Within r2SCAN+rVV10+SOC, trigonal ZrNb3C2P2 (P3m1) is found to have a volume of 14.0 Å^3/atom.

Within PET-OMat-S (machine-learned potential), tetragonal Zr2CoIn8 (P4/mmm) is found to have a bulk elastic modulus of 77 GPa.

Within PET-OMAD-S+D3(BJ) (machine-learned potential), triclinic C16H24Cl2N2O4 (P-1) (-2% biaxial strain in the (001) plane) is found to have a volume of 8.2 Å^3/atom. Experiment gives unstrained C16H24Cl2N2O4 (P-1) a volume of 8.71 Å³/atom (100 K, diffraction).

Within r2SCAN, Ta2S5 (C2/c) is found to have a volumetric mass density of 5.627 g/cc, a mean distance to the closest neighbouring atom of 2.296 angstrom, an a-axis lattice constant of 15.18 angstrom, a b of 6.262 angstrom, a cell length c of 6.748 angstrom and an interaxial angle β in the conventional cell of 106.0 degrees.

tetragonal PdPtAuZn (I4/mmm) was studied in PET-OMAD-S (machine-learned potential), where its heat of formation equals -0.33 eV atom⁻¹.

Within r2SCAN, tetragonal Sc4SnSb2Se (I-42m) is found to have a single-crystal elastic constant C11 of 44.77 GPa, a single-crystal elastic constant C12 of 45.62 GPa, a single-crystal elastic constant C13 of 43.85 GPa, a single-crystal elastic constant C33 of 54.43 GPa and a single-crystal elastic constant C44 of 6.14 GPa.

Cu2ZnSiTe4 (Aem2) was studied in r2SCAN, where its volumetric mass density equals 5.659 g/cc, its mean distance to the closest neighbouring atom equals 2.545 angstrom, its a-axis lattice constant equals 8.438 angstrom, its b equals 8.559 angstrom, its cell length c equals 11.88 angstrom and its ⟨d⟩ from the Si site to its 4 NNs equals 2.591 angstrom. As measured, Cu2ZnSiTe4 (tetragonal) has a density of 5.795 g/cm³ (from X-ray cell).

Within PBEsol, tetragonal HfZrIr2Co2In2 (P-4m2) is found to have a heat of formation of -0.46 eV atom⁻¹.

Within r2SCAN, GeC (P3m1) (at 10 GPa) (remark: without LO-TO splitting) is found to have a top zone-centre optical mode of 829 cm⁻¹.

Within r2SCAN, orthorhombic MgHg2Zn2S5 (C2221) is found to have a calculated band gap of 1.15 eV.

orthorhombic K2Cu2TiSe4 (C222) was studied in r2SCAN, where its absorption edge at α = 10 μm⁻¹ equals 2.220 eV, its reflectance R at λ = 589 nm equals 28.13 %, its 589 nm refractive index equals 3.219, its optical extinction coefficient at a wavelength of 589 nm equals 0.338, its 193 nm refractive index equals 2.051 and its optical extinction coefficient at a wavelength of 193 nm equals 1.238.

tetragonal Zr4AuIn3 (P4/mmm) was studied in HSE06, where its single-crystal elastic constant C33 equals 165.1 GPa, its single-crystal elastic constant C44 equals 83.54 GPa, its Voigt-Reuss-Hill Poisson ratio ν_VRH equals 0.282, its longitudinal wave velocity of the polycrystalline aggregate equals 4.539 km/s, its speed of sound (shear waves, polycrystal) equals 2.499 km/s and its Debye temperature from elastic constants equals 299.6 K.